Computed values

We ran r²SCAN on PbRb2PBr [Cmmm] and found that its formation energy is -0.7 eV/atom.
When ordered Cd0.25Hg0.75S0.75Te0.25 [Pmm2] is calculated with GGA-PBE, the electronic density of states near the Fermi level (within about 0.2 eV) is 0.422 states/eV per atom.
When ScLiAg2Cl6 [Fm-3m] (at p = 4.5 GPa) is calculated with GGA-PBE, the effective mass of electrons is 0.34 m_0.
We ran WC on 2H-barium manganite [P6_3/mmc] (ferromagnetic order) and found that its calculated band gap is 0.2 eV.
We ran GGA-PBE on Ti2Ge2TeO [P4mm] and found that its density ρ is 6.277 g/cc, its avg. NN distance rNN is 2.562 Å, its lattice parameter a is 3.462 Å, its c lattice constant is 8.490 Å and its average first-shell bond length around the Ti site is 2.664 Å.
We ran MACE-MPA-0 (machine-learned potential) on Pb2ScSbO6 [P4/mmm] (under uniaxial strain of -2% in the [110] direction) and found that its strain energy per atom is 3.953 meV/atom and its applied uniaxial stress (σ > 0 for tension) is -4.707 GPa.
When Li2CsSb [Fm-3m] is calculated with MACE-MPA-0 (machine-learned potential) (remark: without LO-TO splitting), the highest-frequency Γ mode without LO–TO splitting is 197 cm⁻¹.
We ran GGA-PBE on orthorhombic iron ditelluride and found that its density ρ is 8.046 g/cc, its avg. NN distance rNN is 2.559 Å, its lattice parameter a is 5.264 Å, its b-axis lattice constant is 6.261 Å, its c lattice constant is 3.895 Å and its mean bond length between the Te site and its 4 nearest neighbours is 2.665 Å. Experiment gives FeTe2 (Pnnm) a density of 8.094 g/cm³ (300 K) and a = 5.26 Å (ε, oP6, on the paper's own axes).
When CuCoC2 [Amm2] (at p = 3 GPa) is calculated with GGA-PBE (remark: doubtful: the run may have ended in a false, metastable or unconverged electronic or spin state), the electronic density of states near the Fermi level (within about 0.2 eV) is 0.580 states/eV per atom and the mean Fermi velocity ⟨vF⟩ is 2.892 10⁵ m/s.
When MnCoSr2O5 [P4/mmm] (under uniaxial strain of +2.4% in the [001] direction) is calculated with BLYP, the electronic density of states near the Fermi level (within about 0.2 eV) is 0.664 states/eV per atom, the spin polarisation of the electronic states near the Fermi level is -72.87 % and the maximum site-projected spin moment is 2.919 μ_B.
When SnHf3O8 [Amm2] is calculated with GGA-PBEsol, the density ρ is 9.846 g/cc, the avg. NN distance rNN is 2.040 Å, the lattice parameter a is 3.539 Å, the b-axis lattice constant is 7.156 Å, the c lattice constant is 10.42 Å and the mean bond length between the Sn site and its 4 nearest neighbours is 2.052 Å.
When lead fluoride [P2_12_12_1] is calculated with GGA-PBEsol, the density ρ is 7.663 g/cc, the avg. NN distance rNN is 2.311 Å, the lattice parameter a is 5.116 Å, the b-axis lattice constant is 5.170 Å, the c lattice constant is 8.036 Å and the mean bond length between the Pb site and its 4 nearest neighbours is 2.356 Å. In experiments on PbF2 (phase not stated), the density is 8.445 g/cm³ (298 K).
When TiCsICl2 [P4/mmm] (-2.25% [100] uniaxial strain, lateral dimensions fixed) is calculated with LDA (VWN), the electronic density of states near the Fermi level (within about 0.2 eV) is 0.807 states/eV per atom, the spin polarisation of the electronic states near the Fermi level is 97.67 % and the maximum site-projected spin moment is 1.514 μ_B.
When BiSnPdAu [P3m1] is calculated with r²SCAN, the atomic volume is 23 Å³/atom.
When In2Ge2O7 [Fd-3m] (+3.6% biaxial strain in the (001) plane) is calculated with GGA-PBEsol, the effective mass of electrons is 0.15 m_0.
We ran GGA-PBEsol on B3P2As [I-4m2] (+1% uniaxial strain along [100]) (remark: without LO-TO splitting) and found that its highest-frequency Γ mode without LO–TO splitting is 777 cm⁻¹.
We ran LDA on rock-salt LaAs [Fm-3m] (-3.6% biaxial strain in the (001) plane) (remark: doubtful) and found that its electronic density of states near the Fermi level (within about 0.2 eV) is 0.139 states/eV per atom.
When Ru2MoZrN2 [P4mm] (at p = 6 GPa) is calculated with MACE-MPA-0 (machine-learned potential) (remark: doubtful: it relaxed to a cell whose proportions differ from the given one's by over 8%), the atomic volume is 13 Å³/atom.
We ran LDA on monoclinic MnSb2S4 (+1.5% (001) biaxial strain) and found that its maximum site-projected spin moment is 4.158 μ_B.
When MgLi6Cl8 [Fm-3m] (-2.25% (110) biaxial strain) is calculated with r²SCAN, the atomic volume is 17 Å³/atom.
We ran PBE+D3(BJ) on ordered NbSe0.5Te1.5 [P3m1] and found that its electronic density of states near the Fermi level (within about 0.2 eV) is 1.042 states/eV per atom, its G_Hill is 15.47 GPa, its Hill Young's modulus EH is 41.48 GPa, its single-crystal elastic constant C11 is 95.84 GPa, its single-crystal elastic constant C12 is 40.09 GPa and its single-crystal elastic constant C13 is 13.47 GPa.
We ran GGA-PBEsol on HgPbTe2 [R-3m] (at p = 1 GPa) and found that its electronic density of states near the Fermi level (within about 0.2 eV) is 0.351 states/eV per atom and its mean Fermi velocity ⟨vF⟩ is 7.311 10⁵ m/s.
We ran LDA on L12 Pt3Ti (+2.4% (001) biaxial strain) and found that its calculated band gap is 0.0 eV.
When vanadium pentoxide [I4/mmm] is calculated with LDA, the atomic volume is 15 Å³/atom. Measurements on V2O5 (Pmmn) find a volume of 12.65 Å³/atom (diffraction).
When half-Heusler BiCoZr (under uniaxial strain of -0.75% in the [110] direction) is calculated with GGA-PBEsol, the density ρ is 10.34 g/cc, the avg. NN distance rNN is 2.647 Å, the shortest Bi–neighbor distance in the first coordination shell is 2.651 Å, the longest Bi–neighbour distance in the first coordination sphere is 2.661 Å and the mean transverse normal strain is 0.227 %.
We ran r²SCAN on a nanosheet of ordered W0.5Mo0.5S2 and found that its valence band maximum below the vacuum level is 6.0 eV.
We ran PET-OMAD-S (machine-learned potential) on silver sulfide bromide [Fmm2] and found that its atomic volume is 21 Å³/atom.
We ran rev-vdW-DF2 on Al [Fm-3m] and found that its single-crystal elastic constant C44 is 29.28 GPa, its polycrystalline Poisson's ratio ν (Hill average) is 0.338, its polycrystalline longitudinal sound velocity is 6.339 km/s, its transverse elastic wave velocity in the polycrystal is 3.137 km/s and its θD^el is 411.0 K. As measured, it has a C44 of 28.4 GPa (fcc, single crystal, 298 K), a Poisson's ratio of 0.35 (refined aluminium), a longitudinal speed of sound of 6.42 km/s (polycrystal, 295 K), a transverse speed of sound of 3.04 km/s (approximate) and a Debye temperature of 428 K (low-temperature value).
We ran rVV10 on Ti3WSe5Te3 [P3m1] (at p = 2 GPa) and found that its calculated band gap is 0.0 eV.
When Ti2RhCu [P4/mmm] is calculated with optB86b-vdW, the electronic density of states near the Fermi level (within about 0.2 eV) is 1.181 states/eV per atom and the mean Fermi velocity ⟨vF⟩ is 2.022 10⁵ m/s.
When WVN2 [P-6m2] is calculated with GGA-PBEsol, the formation energy is -0.9 eV/atom.
We ran PET-OMat-S (machine-learned potential) on Ni2InYO6 [R3] and found that its G_Hill is 52.91 GPa, its Hill Young's modulus EH is 136.5 GPa, its single-crystal elastic constant C11 is 224.8 GPa, its single-crystal elastic constant C12 is 110.8 GPa, its single-crystal elastic constant C13 is 71.39 GPa and its single-crystal elastic constant C33 is 109.3 GPa.